Calculated properties

V$_{5}$RhCd$_{2}$ [P$\bar{4}$m2, tetragonal], at the lattice parameters of V$_{5}$RhGa$_{2}$; DFT-PBEsol; spectral reflectance at 589 nm 63.43 %; index of refraction at 589 nm 3.393; optical extinction coefficient at a wavelength of 589 nm 4.221; index of refraction at 193 nm 1.086; optical extinction coefficient at a wavelength of 193 nm 2.257
Ba2Cu4Sn2SeS5Te2 [P1]; DFT-HSE06; theoretical lowest direct bandgap 1.685 eV
Sr2TaO4 [I4/mmm], +3% uniaxial strain along [100]; DFT-PBEsol; theoretical bandgap 0.00 eV
InGaSSe$_{2}$ [P3m1, trigonal], at the lattice parameters of InSbSSe$_{2}$; HSE12s; theoretical bandgap 0.68 eV
MoPd2Cu [I4/mmm]; RPA@r2SCAN; heat of formation 0.01 eV per atom
ordered Mg$_{0.5}$Cd$_{0.5}$O [P4/mmm, tetragonal]; MACE-MPA-0 (machine-learned potential); Voigt–Reuss–Hill shear modulus 63.56 GPa; Hill-averaged Young's modulus 165.2 GPa; C$_{11}$ 233.1 GPa; C$_{12}$ 80.30 GPa; C$_{13}$ 101.7 GPa; C$_{33}$ 204.4 GPa
MgHfRh₄Zn₂ [P4/mmm]; DFT-PBEsol; D(E) averaged from about 0.2 eV below to about 0.2 eV above E$_{F}$ 0.351 states/eV per atom
LaZrN$_{2}$ [R$\bar{3}$m, rhombohedral]; DFT-r2SCAN; heat of formation -1.82 eV per atom
alpha-tungsten monoboride, +1.5% [100] uniaxial strain; CHGNet 0.3.0 (machine-learned potential); E(ε) − E(0) -0.273 meV/atom; stress along the uniaxial loading direction (positive for tension) -0.114 GPa
B$_{4}$NP$_{2}$As [Pmm2, orthorhombic], 3 GPa; HSE06+D3(BJ); theoretical bandgap 0.00 eV
ordered Hf$_{0.25}$Zr$_{0.75}$CoPtIn [P$\bar{4}$3m, cubic], tetrahedral magnetic structure; HISS; D(E) averaged from about 0.4 eV below to about 0.4 eV above E$_{F}$ 0.151 states/eV per atom; highest spin moment of any atom 1.905 μ_B
Sr$_{2}$MoO$_{5}$ [C2, monoclinic]; DFT-r2SCAN; atomic volume 17.4 Å³ per atom
ordered Hf$_{0.25}$Zr$_{0.75}$S$_{0.25}$Te$_{1.75}$ [P3m1, trigonal]; r2SCAN+rVV10; D(E) averaged from about 0.4 eV below to about 0.4 eV above E$_{F}$ 0.257 states/eV per atom
VMnFeAl [F$\bar{4}$3m, cubic]; DFT-PBEsol (remark: without LO-TO splitting); highest optical phonon frequency at Γ 386 cm^-1
titanium monosulphide (TiS) [P$\bar{6}$m2, hexagonal], biaxially strained by +1.6% in the (11$\bar{2}$0) plane; DFT-PBEsol; atomic volume 14.6 Å³ per atom; vs experiment: unstrained TiS (R-3m): volume = 14.86 Å³/atom (diffraction)
Hf3Ir2PdGaAl2 [Amm2]; PET-MAD-S 1.6 (machine-learned potential); atomic volume 16.8 Å³ per atom